Calculated properties

orthorhombic N5Si3Y in P212121 was studied in r²SCAN, where its volume equals 11.3 Å³/atom.

Within r2SCAN+rVV10, monoclinic AuCsS3 in C2/c is found to have a rms displacement at 298 K (S, a) of 0.156 Å, a rms displacement at 298 K (S, b) of 0.183 Å and a rms displacement at 298 K (S, c) of 0.163 Å.

tetragonal BiFeO4 in I41md (at a temperature of 300 K) was studied in r2SCAN+U, where its cubic forces at classical thermal displacements percent of harmonic equals 15, its four phonon percent of heat carrying phonons scattering equals 4 and its tunnelling percent of conductivity equals 4.

MgNi3B2 in P6422 was studied in r²SCAN, where its plasma energy equals 1.7 eV, its root mean square Fermi speed equals 0.26 ×10⁶ m/s, its coupling weighted logarithmic mean phonon energy equals 29 meV, its coupling weighted root mean square phonon energy equals 42 meV, its lambda times mean square phonon energy equals 170 meV² and its phonon energy below which half of lambda lies equals 27 meV.

Within r²SCAN, triclinic MgO8P2SnSr in P-1 is found to have an electron Frohlich coupling of 7.47, a hole Frohlich coupling of 9.93 and a mean longitudinal polar phonon of 47 meV.

EuAl2S4 in Cccm was studied in r2SCAN and HSE06, where its highest polar longitudinal frequency equals 517 cm-1.

Experimentally, BrNa (Fm-3m) has a highest zone-centre phonon of 135 cm⁻¹ (film, far-infrared transmission). NaCl-type BrNa was studied in r2SCAN+rVV10 (remark: without LO-TO splitting), where its top optical phonon equals 149 cm-1.

Within r2SCAN + SOC, holes in BaAs2F8 in C2/m is found to have a Seebeck coefficient at 600 K (doping 1e+18 per cm³) of 785 μV/K, a Seebeck coefficient at 600 K (doping 1e+19 per cm³) of 586 μV/K, a Seebeck coefficient at 600 K (doping 1e+20 per cm³) of 388 μV/K and a Seebeck coefficient at 600 K (doping 1e+21 per cm³) of 194 μV/K.

When Cl3NiRb (P63/mmc) is measured, the refractive index is 1.796 (at 589 nm, along c, grain immersion in white light). hexagonal Cl3NiRb in P63/mmc was studied in HSE, where its electronic permittivity equals 2.90, its refractive index equals 1.70, its birefringence equals 0.090, its reflectance below the gap equals 0.067 and its electronic polarisability equals 11.6 Å³ per formula unit.

Within r2SCAN and HSE06, triclinic F6InPd in P-1 is found to have an electronic permittivity of 2.77, an ionic permittivity of 3.14, a refractive index of 1.66, a birefringence of 0.058, a reflectance below the gap of 0.062 and an electronic polarisability of 9.61 Å³ per formula unit.

orthorhombic MoN3Y in Ama2 was studied in r²SCAN, where its mean on site force constant (Y) equals 154 N/m, its mean on site force constant (Mo) equals 609 N/m and its mean on site force constant (N) equals 252 N/m.

Within r2SCAN and r2SCAN+rVV10, Cd2SeS in P3m1 is found to have a static permittivity of 9.2.